Benchmark for CuAl2-type CrSb2 (I4/mcm)

Net moment. Calculations give 0.638 μB/atom with LDA, 0.688 μB/atom with GGA-PBE, 0.627 μB/atom with GGA-PBEsol and 0.781 μB/atom with r²SCAN. Experiment gives 0.4 μB (saturation moment per atom, saturation moment).